Calculated properties

Within HSE, MgF2 [I4/m] is found to have a computed minimum direct band gap of 9.65 eV. Experiment gives MgF2 (P42/mnm) a band gap of 12.2 eV. Within r2SCAN+rVV10, NaAu3S2 [P-3m1] is found to have a crystallographic density Dx of 7.76 g/cm³ and an atomisation energy per atom of 3.40 eV atom⁻¹. Within r2SCAN+D4, ThSbTe [P4/nmm] is found to have a volume of 29.9 Å³/atom. orthorhombic perovskite NaZnF3 was studied in HSE06+D3, where its E_f equals -2.68 eV atom⁻¹. Measurements on it find a formation enthalpy of -1344 kJ/mol (powder, 298 K, solution calorimetry in nitric acid).